{"compound": "AlAsB2Sb2", "space_group": "P3m1, trigonal", "method": "MACE-MPA-0 (machine-learned potential)", "remark": "without LO-TO splitting", "maximum zone-center phonon frequency (no LO-TO splitting) [cm-1]": 458}
{"compound": "rock-salt AsLa", "system": "+4.5% biaxial strain in the (001) plane", "method": "revPBE", "remark": "without LO-TO splitting", "maximum zone-center phonon frequency (no LO-TO splitting) [cm-1]": 140}
{"compound": "ordered Sn0.25Ge0.25Si0.5O2", "space_group": "C2/m, monoclinic", "method": "DFT (PBEsol)", "remark": "without LO-TO splitting", "maximum zone-center phonon frequency (no LO-TO splitting) [cm-1]": 846}
{"compound": "Ga3Li", "space_group": "Pm-3m, cubic", "method": "DFT-LDA", "remark": "without LO-TO splitting", "maximum zone-center phonon frequency (no LO-TO splitting) [cm-1]": 327}
{"compound": "Al3Co", "space_group": "Pm-3m, cubic", "method": "DFT-LDA", "remark": "without LO-TO splitting", "maximum zone-center phonon frequency (no LO-TO splitting) [cm-1]": 422}
{"compound": "Au2PbS3", "space_group": "Cc, monoclinic", "method": "PET-OMat-S (machine-learned potential)", "remark": "without LO-TO splitting", "maximum zone-center phonon frequency (no LO-TO splitting) [cm-1]": 330}
{"compound": "CaF4Mg", "space_group": "Cmmm, orthorhombic", "system": "+3.6% uniaxial strain along [100]", "method": "DFT (PBE)", "remark": "without LO-TO splitting", "maximum zone-center phonon frequency (no LO-TO splitting) [cm-1]": 445}
{"compound": "ordered Ge0.5Si0.5O2", "space_group": "Cmmm, orthorhombic", "system": "-0.8% biaxial strain in the (001) plane", "method": "DFT (PBE)", "remark": "without LO-TO splitting", "maximum zone-center phonon frequency (no LO-TO splitting) [cm-1]": 861}
{"compound": "C2TaV", "space_group": "P4/mmm, tetragonal", "method": "PET-OMat-S (machine-learned potential)", "remark": "without LO-TO splitting", "maximum zone-center phonon frequency (no LO-TO splitting) [cm-1]": 674}
{"compound": "ordered InSb0.75P0.25", "space_group": "P-43m, cubic", "method": "PET-OMAD-S (machine-learned potential)", "remark": "without LO-TO splitting", "maximum zone-center phonon frequency (no LO-TO splitting) [cm-1]": 277}
{"compound": "Br2F2Sn", "space_group": "Cmmm, orthorhombic", "system": "+2.4% biaxial strain in the (010) plane, other dimensions held", "method": "r2SCAN+D3(BJ)", "remark": "without LO-TO splitting", "maximum zone-center phonon frequency (no LO-TO splitting) [cm-1]": 339}
{"compound": "MgO3Sn", "space_group": "R3c, rhombohedral", "system": "-2% uniaxial strain along [0001]", "method": "rigid-ion Morse (force field)", "remark": "without LO-TO splitting", "maximum zone-center phonon frequency (no LO-TO splitting) [cm-1]": 808}
{"compound": "LuO8ScTa2", "space_group": "P2, monoclinic", "method": "DFT (PBEsol)", "remark": "without LO-TO splitting", "maximum zone-center phonon frequency (no LO-TO splitting) [cm-1]": 816}
{"compound": "ordered Ge0.75Si0.25", "space_group": "R3m, rhombohedral", "system": "-3% biaxial strain in the (10-10) plane", "method": "DFT (PBEsol)", "remark": "without LO-TO splitting", "maximum zone-center phonon frequency (no LO-TO splitting) [cm-1]": 419}
{"compound": "La2O2Te", "space_group": "I4/mmm, tetragonal", "method": "DFT (PBE)", "remark": "without LO-TO splitting", "maximum zone-center phonon frequency (no LO-TO splitting) [cm-1]": 405}
{"compound": "ordered Zr0.5Ti0.5O2", "space_group": "C2/m, monoclinic", "method": "DFT (PBEsol)", "remark": "without LO-TO splitting", "maximum zone-center phonon frequency (no LO-TO splitting) [cm-1]": 800, "expt.": "Zr0.5Ti0.5O2 (alloy, Pbcn): highest zone-centre phonon 799 cm⁻¹ (Raman spectroscopy)"}
{"compound": "AgCl6Cs2Sb double perovskite", "system": "-1.5% biaxial strain in the (001) plane", "method": "DFT (PBEsol)", "remark": "without LO-TO splitting", "maximum zone-center phonon frequency (no LO-TO splitting) [cm-1]": 280, "expt.": "unstrained AgCl6Cs2Sb (Fm-3m): highest zone-centre phonon 288 cm⁻¹ (powder, Raman)"}
{"compound": "cubic BiLi3", "space_group": "Fm-3m, cubic", "system": "+1.2% biaxial strain in the (001) plane", "method": "CHGNet 0.3.0 (machine-learned potential)", "remark": "without LO-TO splitting", "maximum zone-center phonon frequency (no LO-TO splitting) [cm-1]": 273}
{"compound": "ReSTe", "space_group": "P6_3mc, hexagonal", "method": "PBE+D3(BJ)", "remark": "without LO-TO splitting", "maximum zone-center phonon frequency (no LO-TO splitting) [cm-1]": 379}
{"compound": "ordered Ge0.125Si0.875C", "space_group": "R3m, rhombohedral", "method": "SevenNet-0 (machine-learned potential)", "remark": "without LO-TO splitting", "maximum zone-center phonon frequency (no LO-TO splitting) [cm-1]": 839}
{"compound": "Cl6CsRbZr", "space_group": "F-43m, cubic", "method": "SevenNet-0 (machine-learned potential)", "remark": "without LO-TO splitting", "maximum zone-center phonon frequency (no LO-TO splitting) [cm-1]": 306}
{"compound": "wurtzite CdSe", "space_group": "P6_3mc, hexagonal", "method": "Stillinger-Weber (force field)", "remark": "without LO-TO splitting", "maximum zone-center phonon frequency (no LO-TO splitting) [cm-1]": 260}
{"compound": "cubic CaO3Ti", "space_group": "Pm-3m, cubic", "system": "at 6 GPa", "method": "rigid-ion Morse (force field)", "remark": "without LO-TO splitting", "maximum zone-center phonon frequency (no LO-TO splitting) [cm-1]": 792}
{"compound": "Sr2CaF6", "space_group": "Immm", "method": "SevenNet-l3i5 (machine-learned potential)", "remark": "without LO-TO splitting", "maximum zone-center phonon frequency (no LO-TO splitting) [cm-1]": 336}
{"compound": "KLaHfZrO6", "space_group": "F-43m", "method": "MACE-MPA-0 (machine-learned potential)", "remark": "without LO-TO splitting", "maximum zone-center phonon frequency (no LO-TO splitting) [cm-1]": 831}
{"compound": "Cd2Hg3MgS6", "space_group": "P3m1, trigonal", "method": "SevenNet-l3i5 (machine-learned potential)", "remark": "without LO-TO splitting", "maximum zone-center phonon frequency (no LO-TO splitting) [cm-1]": 325}
{"compound": "ordered Ge0.125Si0.875", "space_group": "P-4m2, tetragonal", "system": "-2% biaxial strain in the (001) plane", "method": "DFT (PBE)", "remark": "without LO-TO splitting", "maximum zone-center phonon frequency (no LO-TO splitting) [cm-1]": 508}
{"compound": "AlLa2O6Sc", "space_group": "R-3, rhombohedral", "system": "on the lattice of La2LuAlO6", "method": "DFT-LDA", "remark": "without LO-TO splitting", "maximum zone-center phonon frequency (no LO-TO splitting) [cm-1]": 678}
{"compound": "Ge2Hf2NiPt", "space_group": "P-4m2, tetragonal", "system": "+2% biaxial strain in the (001) plane", "method": "DFT (PBE)", "remark": "without LO-TO splitting", "maximum zone-center phonon frequency (no LO-TO splitting) [cm-1]": 221}
{"compound": "B2 PtAl", "space_group": "Pm-3m", "method": "EAM (force field)", "remark": "without LO-TO splitting", "maximum zone-center phonon frequency (no LO-TO splitting) [cm-1]": 199}
{"compound": "HfGe", "space_group": "Fm-3m", "method": "DFT-LDA", "remark": "without LO-TO splitting", "maximum zone-center phonon frequency (no LO-TO splitting) [cm-1]": 233}
{"compound": "Al3O6Sc", "space_group": "R3, rhombohedral", "system": "+3.6% uniaxial strain along [0001]", "method": "rigid-ion Morse (force field)", "remark": "without LO-TO splitting", "maximum zone-center phonon frequency (no LO-TO splitting) [cm-1]": 848}